First-principles data

- CaAgMgSi2 (I-4m2): MACE-MPA-0 (machine-learned potential) ΔH_f -0.33 eV per atom
- Y3Rh2Ag (P4/mmm), +1.5% biaxial strain in the (001) plane: SOGGA min. optical phonon freq. at Γ (imag. as negative) 58.66 cm^-1
- HfZr2O3 (P-62c): HSE06 ΔH_mix relative to ZrO (P-62m) and HfO (P-62m) 7.078 meV per atom
- Ag2PbSnS2Se2 (C2): PBEsol bulk elastic modulus 35 GPa
- MgCd2ZnSe4 (R3m): SevenNet-0 (machine-learned potential) bulk elastic modulus 47 GPa
- Fe3Ni3Ga2 (Fmmm): PET-OMat-S (machine-learned potential) (remark: doubtful: it relaxed to a cell whose proportions differ from the given one's by over 8%) ΔH_f -0.17 eV per atom
- HfAuIn (F-43m): PBEsol harmonic mean of the directional hole effective masses 0.537 m₀, VRH shear modulus G 58.26 GPa, VRH Young's modulus 151.7 GPa, elastic stiffness c11 187.6 GPa, elastic stiffness c12 97.40 GPa
- Ba3Ca (P4/mmm), at the lattice parameters of Ba3Sr: LDA average electron speed at the Fermi level 2.240 10⁵ m/s
- divanadium carbide (P-31m): WC density of states N(E) averaged over approximately E_F ± 0.2 eV 0.542 states/eV per atom
- potassium tetrabromopalladate(II) (I4/mmm): HSE06 ΔH_f -1.40 eV per atom; vs lab value: K2PdBr4 (P4/mmm): formation enthalpy -1.346 eV/atom
- Cu4ZrS4 (I-42m): WC volume 17.8 Å³ per atom
- CdPbTeO6 (P312): PBEsol VRH shear modulus G 38.37 GPa, VRH Young's modulus 103.0 GPa, elastic stiffness c11 220.9 GPa, elastic stiffness c12 128.1 GPa, elastic stiffness c13 64.10 GPa
- SnCd2Zn2Te5 (R3m): DD-PBE0 calculated lowest direct bandgap 1.317 eV
- kesterite Cu2ZnSnSe4 (I-4), at 6 GPa: HISS+SOC calculated energy gap 1.28 eV; vs lab value: Cu2ZnSnSe4 (kesterite, I-4) at ambient pressure: band gap 1.0 eV (approximate value)
- YAuGe (P63mc): PBEsol volume 20.3 Å³ per atom; vs lab value: volume 20.52 Å³/atom (diffraction)
- SrMg3S4 (Cmmm): PBEsol ΔH_f -1.60 eV per atom
- Hf2SnS6 (P-3m1): r2SCAN+rVV10 ΔH_f -1.45 eV per atom
- SrCaLa2Au (P4/mmm): MACE-MPA-0 (machine-learned potential) elastic stiffness c44 8.87 GPa, ν_VRH 0.328, polycrystalline P-wave velocity 2.884 km s⁻¹, polycrystalline transverse sound velocity 1.460 km s⁻¹, Θ_D (elastic) 140.7 K
- TaVPd2Al2 (P-4m2): HSEsol+SOC (remark: doubtful) electron effective mass 0.25 m₀
- BaMg2SeS2 (Immm): PET-OMat-S+D3(BJ) (machine-learned potential) bulk elastic modulus 54 GPa
- Al6PAs4Sb (P3m1): LDA volume 23.2 Å³ per atom
- PdTeSe (P21/c), [010] axis strained uniaxially by +0.8%: r2SCAN+rVV10 (remark: without LO-TO splitting) top zone-centre optical mode 224 cm^-1
- Hf3ZrSn2 (P-4m2), ε_biax = -0.5% in the (001) plane: PBEsol volume 21.7 Å³ per atom
- MgInF6 (Fm-3m): HSE06 calculated energy gap 0.00 eV